Calculations on perovskite F3KNi (-2.4% uniaxial strain along [110]) with GGA-PBE yield a volume of 13.2 Å³/atom.
Calculations on AlO6Sr2Ta in No. 123 (+0.5% uniaxial strain along [100]) with GGA-PBEsol yield a volume of 12.0 Å³/atom.
With PET-OMat-S (machine-learned potential), we obtain for HgMgSe2 in No. 156 a volume of 28.8 Å³/atom.
With PET-OMat-S (machine-learned potential), we obtain for GeNi2Si in No. 25 (+0.8% uniaxial strain along [100]) a volume of 12.4 Å³/atom.
With DFT-LDA, we obtain for Cs2Mg5Sn3 in No. 139 a volume of 29.4 Å³/atom.
With GGA-PBEsol, we obtain for CdHf4O10Zn in No. 38 a volume of 13.7 Å³/atom.
Calculations on LiBiZr2Se6 in Pmm2 (at 1 GPa) with DFT-LDA yield a volume of 27.2 Å³/atom.
With GGA-PBE, we obtain for LuCoMnO4 in R3m a volume of 12.2 Å³/atom.
Calculations on Hf2Si4TaTi in No. 47 (at 12 GPa) with GGA-PBE yield a volume of 15.2 Å³/atom.
With GGA-PBE, we obtain for Fe3Co2Pd in P4/mmm a volume of 12.4 Å³/atom.
With MACE-MPA-0 (machine-learned potential), we obtain for BrCsI2Sn in No. 123 (Pmmm order) a volume of 46.7 Å³/atom.
Calculations on MgO2Zn in No. 31 with WC yield a volume of 11.8 Å³/atom.
Calculations on TiWN2 in R-3m with MACE-MPA-0 (machine-learned potential) yield a volume of 9.9 Å³/atom.
With PET-OMat-S (machine-learned potential), we obtain for RhRu5 in No. 25 (-1% biaxial strain in the (001) plane) a volume of 13.6 Å³/atom.
Calculations on CdGe2MgO6 in No. 146 with GGA-PBE yield a volume of 10.9 Å³/atom.
As measured, As2S6SnTl2 (P-3) has a volume of 25.17 Å³/atom (diffraction). Calculations on erniggliite (As2S6SnTl2) with r²SCAN yield a volume of 25.9 Å³/atom.